* Ag2HfZn [Fm-3m]: r2SCAN λep 0.498, mean free path of electrons at 300 K 5.771 nm
* LaGaAl [Amm2]: r2SCAN λep 0.524, mean free path of electrons at 300 K 4.682 nm
* Li2RhSb [F-43m]: PBEsol (remark: doubtful: two programs disagree under PBEsol) λep 0.511
* AsNbPTa [Imm2]: PBEsol (remark: doubtful) λep 0.054, mean free path of electrons at 300 K 41.43 nm
* PtRu [Pmma], in the unit cell of RuRh: r2SCAN λep 0.551, mean free path of electrons at 300 K 3.819 nm
* ZrCu2Zn [Fm-3m]: r2SCAN λep 0.335, mean free path of electrons at 300 K 7.927 nm
* Hf4N [Pm-3m]: PBEsol λep 0.449, mean free path of electrons at 300 K 4.316 nm
* B2Ir2Sr [Fddd]: PBEsol λep 0.201, mean free path of electrons at 300 K 11.39 nm
* HfVW2 [F-43m]: PBEsol (remark: doubtful: two programs disagree under PBEsol) λep 0.585
* AgMgSr2 [Amm2], in the unit cell of Sr2AgZn: r2SCAN λep 0.324, mean free path of electrons at 300 K 8.319 nm
* ZrGe2 (zirconium digermanide) [Fddd]: PBEsol λep 0.372, mean free path of electrons at 300 K 10.02 nm
* Mo2P4TaTi [Pmm2]: r2SCAN λep 0.202, mean free path of electrons at 300 K 9.981 nm
* IrPt3 [Pm-3m]: PBEsol λep 0.442, mean free path of electrons at 300 K 5.790 nm
* body-centered tetragonal indium metal, +1.6% strain applied along the [110] axis: PBEsol λep 0.863, mean free path of electrons at 300 K 10.06 nm; vs measured: unstrained In (I4/mmm): electron–phonon coupling constant 0.69 (by McMillan's formula, inverted McMillan formula from Tc and the Debye temperature)
* MnP-type nickel monosilicide, +0.75% strain applied along the [010] axis: r2SCAN λep 0.212, mean free path of electrons at 300 K 15.38 nm
* AuRuZnZr [Pmmm]: r2SCAN λep 0.394, mean free path of electrons at 300 K 6.963 nm
* TaV2W2Mo [Amm2]: r2SCAN λep 0.425, mean free path of electrons at 300 K 7.731 nm
* YNi4Si [Cmmm], on the lattice of YNi4Al: r2SCAN λep 0.298, mean free path of electrons at 300 K 7.401 nm
* Pt2PdGe [Fmmm], on the lattice of Pt2NiGe: PBEsol (remark: doubtful) λep 0.095, mean free path of electrons at 300 K 15.63 nm
* Mo3W5 [Im-3m], in the unit cell of Ta5Mo3: r2SCAN λep 0.350, mean free path of electrons at 300 K 12.43 nm
* Ag3Ga [Pm-3m]: PBEsol λep 0.461, mean free path of electrons at 300 K 10.88 nm
* La2PdCu [Amm2]: r2SCAN λep 0.772, mean free path of electrons at 300 K 2.495 nm
* AgLi3 [Cmmm]: r2SCAN λep 0.479, mean free path of electrons at 300 K 8.838 nm
* Hf2RhZr [P4/mmm]: PBEsol (remark: doubtful) λep 0.743
* infinite-layer CuO2Sr, +3.6% strain along [110], no Poisson relaxation: r2SCAN λep 0.192, mean free path of electrons at 300 K 13.31 nm
* Zr2CN [Pmmn], on the lattice of Nb2CN: PBEsol λep 0.324, mean free path of electrons at 300 K 15.63 nm
* W3Mo [Pmm2]: r2SCAN λep 0.261, mean free path of electrons at 300 K 11.34 nm
* Ti4N3O [Cmmm]: PBEsol λep 0.485, mean free path of electrons at 300 K 5.096 nm
* MoNb2TaW2 [Cmmm]: r2SCAN λep 0.395, mean free path of electrons at 300 K 11.06 nm
* Cu5IrTi2 [C222]: r2SCAN λep 0.154, mean free path of electrons at 300 K 8.881 nm
* rutile-type iridium(IV) oxide, (110) in-plane biaxial strain of -2.4%: PBEsol λep 0.161, mean free path of electrons at 300 K 16.45 nm
* TiCu4Al [F-43m]: r2SCAN λep 0.432, mean free path of electrons at 300 K 3.249 nm